First-principles data

Formula & Space group & System & experiment & Functional & Remark & Result \\
\hline
ScTiIrNi & F-43m & (110) surface, 4.4 Å film & - & r2SCAN & - & vacuum work function 3.6 eV \\
NbInS$_2$ (11$\bar{2}$0) surface & P$\bar{6}$m2, #187 & slab thickness = 6.6 Å & - & r2SCAN & - & mean NN distance 2.523 Å; geometric slab thickness excluding atomic radii 5.156 Å; shortest interatomic distance 2.365 Å \\
L12 Pt$_{3}$Sn & - & rhenium at the tin position, 1/8 substitution & - & r2SCAN & - & substitution energy 2.4 eV \\
WCr$_5$ & P$\bar{1}$, #2 & - & - & PBEsol & - & electronic density of states near the Fermi level (within about 0.4 eV) 0.764 states/eV per atom; G$_H$ 126.8 GPa; Young's modulus E in the Hill approximation 331.3 GPa; polycrystalline Poisson's ratio ν (Hill average) 0.306; speed of sound (longitudinal, polycrystalline) 6.656 km s⁻¹; shear sound speed (polycrystalline) 3.518 km s⁻¹ \\
Hf4C3N & - & (110) film, about 11 Å thick ({100} on the underlying cubic axes), with Ge for the outermost C & - & rev-vdW-DF2 & - & electronic density of states near the Fermi level (within about 0.2 eV) 0.324 states/eV per atom \\
magnesium oxide & Fm$\bar{3}$m, #225 & - & volume = 9.34 Å³/atom (diffraction) & r2SCAN & - & volume per atom 9 A^3/atom \\
TiNb$_{15}$ & Pm$\bar{3}$m, #221 & V$_{Nb}^{×}$ defect (site 3 of 4), 32 atoms per supercell & - & HSE06 & - & electronic density of states near the Fermi level (within about 0.4 eV) 0.958 states/eV per atom \\
VMo$_3$N$_4$ & P$\bar{6}$m2, #187 & Vac$_{N}^{×}$ defect (next to 3 Mo and 3 V), 32 atoms per supercell & - & PBEsol & - & electronic density of states near the Fermi level (within about 0.4 eV) 0.423 states/eV per atom \\
CaO$_4$Cl$_2$ & - & V$_{Ca}^{×}$ defect in a sheet, 28 atoms per supercell & - & HISS & - & vacuum work function 5.6 eV \\
rock-salt gallium nitride & - & - & GaN (wurtzite, P63mc): band gap = 3.4 eV (optical) & r2SCAN & - & calculated electronic band gap 1.1 eV \\
YPtSi$_2$ & P2$_1$/m, #11 & Pt$_{Si}^{×}$ defect (3-fold site), 32-atom supercell, elemental reference states & - & r2SCAN+SOC & - & defect formation enthalpy ΔH$_f$ -0.9 eV \\
Mg2Zn3S4Se & I-4m2 & (100) surface, 5.8 Å film & - & HSE06 & - & mean NN distance 2.348 Å; geometric slab thickness excluding atomic radii 4.415 Å; shortest interatomic distance 2.283 Å \\
Na$_4$RuH$_6$ & R$\bar{3}$c, #167 & Mn$_{Ru}$ defect, 1 out of 4 & - & PBEsol & - & substitution energy 1.7 eV \\
Na2PtS2 & Immm & - & - & r2SCAN+D3(BJ)-ATM & doubtful & electron effective mass 0.42 m_0 \\
stannite-type copper zinc germanium selenide & - & As$_{Se}$ defect, 1 out of 16 & - & HSE06 & doubtful: the k-mesh, or the interpolation on it, may be too coarse & substitution energy 1.4 eV \\
TaRu$_2$Ge & - & slab model of the (100) surface, thickness: approx. 8 Å, indexing: ordered cell, substitution: Fe for outermost Ru & - & PBEsol & - & vacuum work function 4.4 eV \\